DFT results

| Compound | Symmetry | Case | Method | Remark | Result | measured |
|---|---|---|---|---|---|---|
| Pb2Fe2OS2F2 | I4/mmm | - | r2SCAN+rVV10 | doubtful: the run may have ended in a false, metastable or unconverged electronic or spin state | average DOS within approximately ±0.2 eV of the Fermi level 0.230 states/eV per atom; spin polarization P close to the Fermi level -99.89 % | - |
| hexagonal CrSi2 | - | -1.5% biaxial strain parallel to (0001), zero out-of-plane strain | LDA | - | theoretical min. direct gap 0.589 eV | unstrained CrSi2 (P6222): smallest direct gap 0.67 eV (optical absorption) |
| In2Al2Sb3As | R3m, no. 160 | - | MACE-MPA-0 (machine-learned potential) | - | volume 31.2 Å³/atom | - |
| LiTiNO | P-6m2 | on the lattice of LiZrNO | MS2 | - | theoretical bandgap energy 0.70 eV | - |
| L12 PdCu3 | - | P = 3 GPa | rMS-RPBEl | - | volume 12.2 Å³/atom | PdCu3 (Pm-3m) at ambient pressure: volume 12.56 Å³/atom (diffraction) |
| AuInSe2 | C2, no. 5 | - | PBEsol | - | ΔHf -0.26 eV/atom | - |
| Cs5H4F | R-3m, no. 166 | - | SevenNet-l3i5 (machine-learned potential) | - | Voigt–Reuss–Hill shear modulus 1.70 GPa; Hill-averaged Young's modulus 4.76 GPa; c11 10.33 GPa; c12 8.56 GPa; c13 5.76 GPa; c33 12.54 GPa | - |
| Cd2STe | Pmn21 | at 1 GPa | DD-PBE0 | - | theoretical bandgap energy 1.30 eV | - |
| KNaS | P63/mmc | - | HSE06+BSE | - | refractive index at 589 nm including excitonic effects 2.274 | - |
| Pb3SnO6 | R-3, no. 148 | under uniaxial strain of +2% in the [11-20] direction | TM | - | theoretical bandgap energy 0.98 eV | - |
| WV4C5 | P-6m2, no. 187 | - | PBEsol | without LO-TO splitting | ω_max(Γ) 736 cm^-1 | - |
| Zr3Ti3CuSe2 | P-62m, no. 189 | - | SevenNet-0 (machine-learned potential) | - | Voigt–Reuss–Hill shear modulus 18.70 GPa; Hill-averaged Young's modulus 53.02 GPa; c11 115.6 GPa; c12 96.68 GPa; c13 102.6 GPa; c33 147.5 GPa | - |
| Rb2Mg2SbBi | P4mm, no. 99 | - | r2SCAN | without LO-TO splitting | ω_max(Γ) 254 cm^-1 | - |
| InAl4N5 | R-3m | at 12 GPa | PBEsol | without LO-TO splitting | ω_max(Γ) 832 cm^-1 | - |
| BiGaO3 | Cm, no. 8 | P = 12 GPa | r2SCAN | doubtful: the cell may not be fully relaxed | theoretical min. direct gap 3.147 eV | - |
| SrHfO3 | Cmcm, no. 63 | (001) biaxial strain, ε = +2% | r2SCAN | - | lowest ω_opt(Γ) (< 0 if imaginary) -72.09 cm^-1; average high-frequency dielectric constant 4.080; isotropically averaged refractive index n(λ → ∞) 2.020 | - |
| BaAu2GeSe4 | I222 | - | PBEsol | - | lowest ω_opt(Γ) (< 0 if imaginary) 21.30 cm^-1; average κL at 300 K 0.611 W/mK; average κL at 300 K (isotopically pure) 0.613 W/mK | - |
| KTlSe3 | Cmc2_1, no. 36 | - | PET-OMAD-S (machine-learned potential) | - | bulk modulus B 21 GPa | - |
| LaAg2GeSi | I4mm | - | HSE06 | without LO-TO splitting | ω_max(Γ) 358 cm^-1 | - |
| CaPdAuP2 | I-4m2 | - | r2SCAN | - | volume 17.7 Å³/atom | - |
| gamma-Ge3N4 | - | P = 2.5 GPa | B1WC | - | theoretical bandgap energy 3.39 eV | - |
| Au2N2C2SO | Pm, no. 6 | (001) biaxial strain, ε = +3% | LDA | - | theoretical min. direct gap 2.114 eV | - |
| CoPt2NiSi2 | R3m, no. 160 | - | PBEsol | - | volume 13.4 Å³/atom | - |
| In3P2Sb | Imm2 | - | optB88-vdW | - | ΔHf -0.16 eV/atom | - |
| CaCu2SiO4 | I-42m, no. 121 | - | PBEsol | without LO-TO splitting | ω_max(Γ) 862 cm^-1 | - |
| Ga2Te2BrI | Cm | - | HSE06+D3 | - | theoretical min. direct gap 1.835 eV | - |
| Co4Ni2Al3In3 | I4/mmm, no. 139 | - | HSE06 | - | theoretical bandgap energy 0.00 eV | - |
| LaInN | P4/nmm, no. 129 | - | LDA | doubtful | average DOS within approximately ±0.2 eV of the Fermi level 0.746 states/eV per atom | - |
| CaCu2SiS4 | I-42m, no. 121 | under uniaxial strain of -0.8% in the [100] direction | HSE06 | - | theoretical bandgap energy 3.11 eV | - |
| TaV3Ge2C2 | P3m1, no. 156 | - | r2SCAN | - | electron-phonon resistivity at 300 K 35.1 μΩ cm | - |
| Ba2SrInN | P4/mmm, no. 123 | - | PBEsol | - | volume 31.5 Å³/atom | - |
| ScAl2B6 | P6/mmm, no. 191 | - | optB86b-vdW | - | average DOS within approximately ±0.2 eV of the Fermi level 0.182 states/eV per atom | - |